Simulation summary

high-temperature clinoenstatite (MgSiO3) (space group C2/c), +1.5% biaxial strain in the (001) plane
functional: PW91
strain energy per atom: 2.193 meV/atom
mean in-plane stress σ∥ (positive = tensile): 2.588 GPa

Ba2LaRuO6 (barium lanthanum ruthenium oxide) (space group P-1, no. 2), +1% uniaxial strain along [100]
functional: HSE06@PBE
calculated band gap Eg: 2.15 eV

t-zirconium(IV) oxide
functional: r2SCAN meta-GGA
remark: without LO-TO splitting
top zone-centre optical mode: 647 cm-1
measured: highest zone-centre phonon = 648 cm⁻¹ (tetragonal, powder, Raman spectroscopy)

RuCo4Si10 (ruthenium cobalt silicide) (space group R-3m, no. 166), -1.5% uniaxial strain along [0001]
functional: DFT-LDA
DOS within ~0.4 eV of EF: 0.386 states/eV per atom

Ta2NbCrV2C4 (space group Pm)
functional: MACE-MPA-0 (machine-learned potential)
softest optical mode frequency at q = 0 (negative if unstable): 104.7 cm-1

HfGeO4 (space group P-4m2), at 20 GPa
functional: DFT (PBE)
unit-cell parameter a: 3.365 Å
c-axis length: 5.169 Å
volumetric mass density: 8.940 g/cc

trigonal yttrium oxide fluoride, +2.4% biaxial strain in the (0001) plane
functional: mBJ
reciprocal of the direction-averaged inverse hole effective mass: 2.801 m₀

YSc6N7 (yttrium scandium nitride) (space group C2/m, no. 12), +2% biaxial strain in the (010) plane
functional: DFT (PBE)
V/N: 12.4 Å³/atom

ZnCdSeTe (space group Pmm2, no. 25)
functional: PET-OMat-S (machine-learned potential)
remark: without LO-TO splitting
top zone-centre optical mode: 173 cm-1

PdRh3 intermetallic (space group Pm-3m, no. 221)
functional: PET-OMat-S (machine-learned potential)
formation energy per atom: 0.09 eV/atom

TaSi4C5 (space group P3m1)
functional: DFT (PBEsol)
DOS within ~0.2 eV of EF: 0.281 states/eV per atom

Mg2CdHgTe4 (magnesium cadmium mercury telluride) (space group Cm, no. 8), -1.5% biaxial strain in the (001) plane
functional: MACE-MPA-0 (machine-learned potential)
V/N: 35.3 Å³/atom